{"compound": "Ga₂IrPtBa", "space_group": "I4̄m2", "method": "PBEsol", "electronic DOS in a window of about ±0.2 eV centered on the Fermi energy [states/eV per atom]": 0.391}
{"compound": "beta-NaFeO2-type MgSiN₂", "system": "2 GPa", "method": "MN15", "calculated direct band gap [eV]": 7.834, "50th-percentile optical transition energy [eV]": 12.71, "observed": "MgSiN2 (Pna21): smallest direct gap 6.35 eV (film, optical transmittance)"}
{"compound": "Al₃In₃P₂As₄", "space_group": "P3m1", "system": "(0001)-plane biaxial strain: +0.75%", "method": "PBEsol+D3(BJ)", "average electron effective mass [m₀]": 0.07}
{"compound": "W₃Ta₂N₅", "space_group": "Amm2", "system": "2.5 GPa", "method": "r2SCAN", "first-shell W bond distance (max.) [Å]": 2.216, "ΔV/V [%]": -0.648}
{"compound": "FeNaF₃", "space_group": "Cmcm", "system": "-2% uniaxial deformation along [010]", "method": "LDA", "electronic DOS in a window of about ±0.2 eV centered on the Fermi energy [states/eV per atom]": 0.738, "spin polarisation near the Fermi level [%]": -100, "largest atomic spin magnetic moment [Bohr magnetons]": 3.592, "strain energy [meV/atom]": 1.175, "applied uniaxial stress (σ > 0 for tension) [GPa]": -1.267, "observed": "unstrained FeNaF3 (Pnma): ordered moment 4.246 μB (for Fe, 2 K, neutron powder diffraction)"}
{"compound": "Co₂NiHf₃", "space_group": "P3̄m1", "method": "PBEsol", "electronic DOS in a window of about ±0.4 eV centered on the Fermi energy [states/eV per atom]": 0.944, "spin polarisation near the Fermi level [%]": -0.51, "largest atomic spin magnetic moment [Bohr magnetons]": 0.448}
{"compound": "In₂Ba₃O₅Se", "space_group": "P4/mmm", "method": "SevenNet-0 (machine-learned potential)", "elastic stiffness coefficient c44 [GPa]": 18.43, "Poisson's ratio (Hill)": 0.336, "polycrystalline longitudinal sound velocity [km/s]": 4.023, "speed of sound (shear waves, polycrystal) [km/s]": 2.001, "Debye temperature ΘD from the average sound velocity [K]": 246.9}
{"compound": "BaCaMg4P4", "space_group": "Cmme", "method": "HSE06", "calculated direct band gap [eV]": 1.533}